Calculated properties

Q: What does PET-OMat-S (machine-learned potential) give for Cu$_{2}$ZnCl$_{4}$ in No. 121 (at 16 gigapascals)?
A: The volume is 16.7 Å³/atom.

Task: estimate the MACE-MPA-0 (machine-learned potential) result for Al$_{2}$RhTi in No. 139 (at 4.5 gigapascals) (remark: doubtful).
Answer: volume 14.4 Å³/atom

Q: What does LDA give for beta-cadmium diphosphide in No. 96?
A: The volume is 22.3 Å³/atom.
In experiments on it, the volume is 23.04 Å³/atom (diffraction).

Q: What does GGA-PBEsol give for Li2GaVO4 in I-4?
A: The volume is 11.0 Å³/atom.

Task: estimate the SevenNet-l3i5 (machine-learned potential) result for TaInF$_{6}$ in No. 225.
Answer: volume 24.9 Å³/atom

Q: What does LDA give for AlZnAsSe in No. 160?
A: The volume is 22.0 Å³/atom.

Task: estimate the GGA-PBEsol result for GaNa$_{2}$LuS$_{4}$ in No. 82.
Answer: volume 25.4 Å³/atom

Q: What does HSE give for Sn$_{2}$HfO$_{6}$ in No. 162 (uniaxial strain ε = -1.2% along [0001])?
A: The volume is 12.0 Å³/atom.

Q: What does HISS give for Cr2Ta2C3 in C2/m?
A: The volume is 10.6 Å³/atom.

Q: What does HISS give for Cu$_{3}$La$_{4}$Ge in No. 25?
A: The volume is 26.3 Å³/atom.

Task: estimate the PET-OMAD-S (machine-learned potential) result for LiNa$_{5}$Cl$_{3}$Br$_{3}$ in No. 1.
Answer: volume 30.2 Å³/atom

Task: estimate the EAM (force field) result for PdNiCo$_{2}$Zr$_{2}$ in No. 12.
Answer: volume 15.0 Å³/atom